Simulation summary

NbZrP (space group No. 62), structure optimized with r2SCAN, axes chosen so that c > a > b by HSE06 -> Fermi velocity averaged over the Fermi surface 4.88 ×10⁵ m/s
anatase TiO2:Hf (1 Hf_Ti per 16 f.u.), P-4m2 symmetry, no external stress, undistorted anatase cell axes, a ≤ b by LDA (remark: the same calculation in PBEsol on the r2SCAN+rVV10 structure missed its lab check) -> ε_∞ along a 6.70, ε_∞ (E ∥ b) 6.70, optical dielectric constant along the c axis 6.10
amorphous InGaZnO4 of low density (4.75 g/cm³), Ga atom (bonded to 4 O at 1.81 to 1.90 Å) (the lower in coupling of 2 such), defect-free, quenched sample 1 by r²SCAN (remark: such values missed their lab check; a learned potential made the glass) -> ⁷¹Ga quadrupole coupling constant (C_Q) -18.6 MHz, η (EFG) 0.85
3-layer stack of H-MoTe2 in AbA BcB AbA stacking, bottom-up stacking notation, uppercase anions, clamped-ion calculation with symmetric dual-gate doping and 300 K carriers by rev-vdW-DF2 with spin-orbit coupling (remark: not checked against measurements) -> carrier fraction in layer 1 (counted from the bottom) at 3×10¹³ cm⁻² hole doping 0.30, carrier fraction in layer 2 (counted from the bottom) at 3×10¹³ cm⁻² hole doping 0.41, carrier fraction in layer 3 (counted from the bottom) at 3×10¹³ cm⁻² hole doping 0.30, carrier fraction in layer 1 (counted from the bottom) at 1×10¹³ cm⁻² hole doping 0.20, carrier fraction in layer 2 (counted from the bottom) at 1×10¹³ cm⁻² hole doping 0.59, carrier fraction in layer 3 (counted from the bottom) at 1×10¹³ cm⁻² hole doping 0.20
P + Y system (two neutral atoms in free space), state: lowest found, energy reference: free atoms by scalar-relativistic r²SCAN (remark: not checked against measurements) -> E_int at R = 0.2 Å 10788.5 eV, E_int at R = 0.25 Å 6617.6 eV, E_int at R = 0.3 Å 4312.8 eV, E_int at R = 0.35 Å 2972.9 eV, E_int at R = 0.4 Å 2145.1 eV, E_int at R = 0.45 Å 1577.4 eV
unsupported (010) nanosheet comprising 6 cationic layers of orthorhombic Pca21-HfO2, polar c axis, +3% in-plane biaxial strain, unpassivated by one-shot HSE06 on r²SCAN+rVV10 orbitals and geometries (remark: not checked against measurements) -> bulk energy difference ΔE (equally strained parent crystal minus unstrained monoclinic P21/c) 135.9 meV per cation
tetragonal (P42/nmc) Hf0.5Zr0.5O2 with Er on 12.5% of the cation sites and compensating vacancies on 3.12% of the O sites, stress-free, one quasi-random Hf14Zr14Er4O62 cell by r²SCAN+rVV10 -> average volume per cation 33.54 Å^3
SF4Br → SF3Br + F (gas phase) by r²SCAN-D4//ωB97X-D3(BJ) (remark: not checked against measurements; a species has a lower, rearranged form; the neutral has a lower form) -> bond dissociation energy D_0 1.81 eV
interstitial H in amorphous In-Ga-Zn-O with an In:Ga:Zn atomic ratio of 2:1:2, 161-atom supercell, sample 4, E_F at the CBM, referenced to ½H2 by HSE06 (remark: a learned potential made the glass; not checked against measurements; includes a lasting rearrangement of the glass) -> minimum E_form over sites (q = -1, hydroxyl next to 2 trapped electrons) 0.09 eV
TiAl3-type Pd3Ta by PBEsol -> cell length a 3.8757 Å, unit-cell edge length c 7.9563 Å [measured: a = 3.88, c = 7.978 Å (diffraction)]
Al,Ge-codoped polar orthorhombic (Pca2_1) ZrO2 with Al on 12.5% and Ge on 6.25% of the cation sites and compensating vacancies on 3.12% of the O sites, zero pressure, one Zr26Al4Ge2O62 SQS by r²SCAN (remark: not checked against measurements; the polar phase is strongly distorted; uncertain, as one strain is very soft) -> Hill average of the bulk modulus, K_H 120 GPa, shear modulus G (VRH) 50 GPa
gas-phase reaction CoCp(cod) + NH3 → Co(NH2)(cod) + CpH, cod: 1,5-cyclooctadiene by ωB97M(2)//PBE0-D3(BJ) (remark: not checked against measurements; far from the other functionals; a ground state's spin is unsure) -> ΔH_298K for the reaction 358.9 kJ mol⁻¹
HCOO* → HCO* + O* on Co(0001) by harmonic transition-state theory on optB88-vdW//rev-vdW-DF2 (remark: the same calculation in rev-vdW-DF2 missed its lab check on barriers) -> log₁₀ of the forward rate constant k_f (s⁻¹) at 200 °C 3.4, log₁₀ of the forward rate constant k_f (s⁻¹) at 300 °C 4.9, log₁₀ of the forward rate constant k_f (s⁻¹) at 400 °C 6.0, 300 °C reverse rate constant per site at unit coverages, log10(k/s⁻¹) 6.8
bare W(110), reaction HfCp(NMe2)3 → C11H22HfN3* + H* (by C-H scission; HfCp(NMe2)3 = (cyclopentadienyl)tris(dimethylamido)hafnium) at a full inhibitor layer of trimethylamine (bound by NMe3 → C3H8N* + ½ H2; 3.4 per nm²), 1.48 nm² cell by r²SCAN+rVV10 (remark: the inhibitors move aside, over an unknown barrier) -> reacting C–H bond distance at the saddle point 1.67 Å, reacting H–W bond distance at the saddle point 2.31 Å, reacting C–W bond distance at the saddle point 2.61 Å
clean (110) surface of NiAl, C atom (bonded to 3 H and C; 4.0 Å above the adsorbate-free surface's top heavy atom) of intact adsorbed iPrOH, θ = 1.08 nm⁻² by r²SCAN on r²SCAN+rVV10 geometries -> ground-state Bader charge of C -0.01 e
gaseous WOCl3, 10 Pa in N2 carrier gas at 100 Pa by unimolecular rate theory on ωB97M(2)//PBE0-D3(BJ) (remark: the same calculation in ωB97M-V missed its lab check on main-group rates; a ground state's spin is unsure) -> lg(k_upper / s⁻¹) at 100 °C, one-step unimolecular decomposition, sum over channels -34.6, lg(k_upper / s⁻¹) at 200 °C, one-step unimolecular decomposition, sum over channels -24.0, lg(k_upper / s⁻¹) at 300 °C, one-step unimolecular decomposition, sum over channels -17.2, lg(k_upper / s⁻¹) at 400 °C, one-step unimolecular decomposition, sum over channels -12.6
amorphous SiBCN (hydrogen content 8 at.%, cell composition Si28B24N54C8H10), reaction B-N + NH3 → B-NH2 + H-N of one molecule with one B-N bond, at one 1.44 Å bond picked as typical, with the attacked B bonded to 2 N and 1 C, and the leaving N to 2 B and 1 Si at angles of 98° and 129° to the bond, before the molecule comes by r²SCAN+rVV10 (remark: the glass is a bond-switching model) -> net charge on the attacked B by Bader partitioning 2.14 e, q_Bader(leaving N) -2.27 e
substitutional I on one Al site 4.7 Å below the Al-terminated θ-CuAl2(001) surface by BEEF-vdW on rescaled rev-vdW-DF2 geometries (remark: the same calculation in rev-vdW-DF2 missed its lab check on pure metals; run without spin, though it may be magnetic) -> reaction energy for substituting I for Al, consuming HI(g) and yielding ½ H2(g) and Al(s) 2.48 eV
hydroxylated cubic bixbyite In2O3(111) with 3.4 bridging OH groups per nm², reaction OH* + MeSO3H → O3SMe* + H2O (surface group's replacement), surface supercell of 1.78 nm² by RPBE//r²SCAN+rVV10 (remark: not checked against measurements; a barrierless path may exist; a higher saddle may lie on the way; a lower path may exist; the product isn't quite the equation's; the saddle covers only a later part of the step) -> reaction barrier referenced to the starting point of the path 0.09 eV, transition-state energy relative to the separated reactants -0.89 eV, backward barrier from the adsorbed products 0.10 eV, energetic span of the reaction path, desorption included (largest rise from any state to a later one) 0.43 eV
aqueous cleavage of the Si-F bond of Si(OSiH3)3-F (a cluster model of fluorinated SiO2) by acid hydrolysis with H3O⁺, associative attack at 1 molar etchant, with 3 more water molecules included explicitly by LC-ωPBE-D3(BJ)/SMD//B3LYP-D4 (remark: this method missed its lab check; probably too high, as the hydronium must stay beside the bond) -> G_rel of the reactant complex (RC) at 25 °C, with the infinitely separated reactants set to zero 47.9 kJ mol⁻¹, G_rel of the 1st TS (forming Si–O bond, 25 °C, zero at separated reactants) 83.4 kJ mol⁻¹, free energy ΔG of the reaction intermediate referenced to infinitely separated reactants (adduct, 25 °C) 77.0 kJ mol⁻¹, free energy of the second transition state (Si–F bond breaking and 2 hydrogen transfers) with respect to the isolated reactants at 25 °C 107.2 kJ mol⁻¹, relative Gibbs energy of the post-reaction complex (25 °C, separated reactants as zero) 64.6 kJ mol⁻¹
gaseous MoCl5, name: molybdenum pentachloride by ωB97M-V//ωB97X-D3(BJ) -> ΔE for cation relaxation from the neutral equilibrium structure -0.11 eV, E(anion, optimized) − E(anion, neutral geometry) -0.38 eV
diamond cubic Si (space group No. 227), Pt-Ga pair (Pt_Si–Ga_Si), M_tot = 0 μ_B at q = +1, M_tot = 1 μ_B at q = 0 by r²SCAN (remark: such values missed their lab check) -> relaxation energy in charge state +1, from the equilibrium geometry of charge state 0 0.11 eV, Huang–Rhys factor in charge state +1, starting from the geometry of charge state 0 7.8, effective phonon frequency ħΩ for charge state +1 in the +1/0 configuration coordinate diagram 14 meV, relaxation energy in charge state 0, from the equilibrium geometry of charge state +1 0.08 eV, Huang–Rhys factor in charge state 0, starting from the geometry of charge state +1 6.1, effective phonon frequency ħΩ for charge state 0 in the +1/0 configuration coordinate diagram 14 meV
elementary step CH3F* → CH3* + F* on the Si-terminated (011) surface of MnP-type RhSi (axes b < a < c) by RPBE//rev-vdW-DF2 (remark: not checked against measurements) -> reaction energy relative to isolated adsorbed species, without coadsorbate interactions -2.58 eV
tBuNH2 adsorbed on Ru(0001), with a quarter layer of O in hcp hollows (2×2), adsorbed as the whole molecule, 0.99 per square nanometre by r²SCAN+rVV10 -> substrate deformation energy E_def,sub 0.08 eV, E_def(adsorbate) 0.09 eV, adsorbate-slab interaction energy, excluding deformation energies -1.94 eV, change in nonlocal dispersion energy on adsorption -0.51 eV
one Y atom on a perfect, vacancy-free 1T-TiS2 ML sheet (freestanding), activated state for permeation through the membrane by r²SCAN+rVV10 -> ΔE_def(sheet) 5.37 eV
HfO2/SiO2 on Si(001) (model 2), Si atom (bonded to 1 O at 1.72 Å and 2 Si at 2.40 Å; 0.0 Å from the defect's centre; 0.2 Å into the Si from the Si/SiO2 interface at the channel's upper face) at a Si dangling bond (backed by two Si and one O) (charge -1; 0.2 Å into the Si from the Si/SiO2 interface at the channel's upper face) in a stack by r²SCAN ΔSCF on HSE06 geometries (remark: atoms' shifts narrowly missed their lab check; one small model of the interface; the frozen core made Si's shifts 12% too large in test molecules) -> Si 2p core-level shift (CLS) referenced to the same atom in the defect-free cell -1.66 eV
bare TiN(100) slab, reaction HfCp2Me2 → Hf(C5H5)Me2* + C5H5* (HfCp2Me2 = bis(cyclopentadienyl)dimethylhafnium), supercell area of 1.16 nm² by r²SCAN+rVV10 -> Bader net atomic charge of the reacting Ti at the saddle point 1.83 e, Bader net atomic charge of the reacting Hf at the saddle point 2.21 e
Si2N2O (space group Cmc21), vacancy of O next to a vacancy of O, charge +2 by r²SCAN (remark: such values missed their lab check) -> initial-state E_B(defective) − E_B(pristine) for N 1s, averaged over 2 atoms 2.6 Å from the defect center 2.16 eV, initial-state E_B(defective) − E_B(pristine) for N 1s, averaged over 2 atoms 2.8 Å from the defect center 1.15 eV, initial-state E_B(defective) − E_B(pristine) for N 1s, averaged over 2 atoms 2.9 Å from the defect center 1.20 eV, initial-state E_B(defective) − E_B(pristine) for N 1s, averaged over 2 atoms 4.1 Å from the defect center 1.98 eV, mean N 1s BE shift vs. defect-free bulk in the initial-state approximation (2 atoms 4.3 Å from the defect centre, lower-valued of 2 groups at this distance) 0.94 eV, mean N 1s BE shift vs. defect-free bulk in the initial-state approximation (2 atoms 4.3 Å from the defect centre, higher-valued of 2 groups at this distance) 1.95 eV
aqueous 1:1 reaction of [In(H2O)6]³⁺ with the SO3²⁻ anion yielding [In(SO3)(H2O)5]⁺ plus H2O, ligand, in any protonation state: sulfite by DLPNO-CCSD(T)/CBS//B3LYP-D4 plus ωB97M-V/SMD solvation with no outer waters (remark: the same calculation in ωB97M-V/SMD missed its lab check; the method's mean absolute error on like measurements is 9.5 log units) -> log10 K_assoc at T = 25 °C 25.5
InP(110) surface carrying 12.2 adsorbed chlorine atoms per nm², with no adsorbates beforehand, removal of one surface atom as InCl3(g), cell area 1.47 nm² by rev-vdW-DF2//r²SCAN+rVV10 (remark: not checked against measurements; a rebuilt layer, which a real surface needn't reach; an upper bound) -> removal energy of the most easily removed site found, with surface species providing any ligands 1.47 eV
hafnium-doped In2O3 (Ia-3) containing 9.5×10²⁰ cm⁻³ of substitutional Hf_In (3.12% of that sublattice), charge-neutral periodic doping, site bonded to 6 oxygen atoms, cell fixed to the undoped r2SCAN lattice, dopant site symmetry 2, no spin-orbit interaction by TASK on r²SCAN geometries (remark: not checked against measurements; another form is close in energy, and other methods may prefer it) -> rms electron–defect scattering matrix element of the dopant multiplied by supercell volume Ω, for q = 0.62 Å⁻¹ at 1.21 eV from the conduction band edge 37 eV Å³
w-Al0.75Sc0.25N with 6.25% Si and 2.08% compensating vacancies on the cation sublattice, (0001) film, equibiaxial strain -1%, one SQS realization, cell contents Al32Sc12Si3N48 by PBEsol (remark: the same calculation in r2SCAN+rVV10 missed its lab check) -> ion-clamped dielectric constant perpendicular to c 5.20, ε_∞ parallel to c 5.47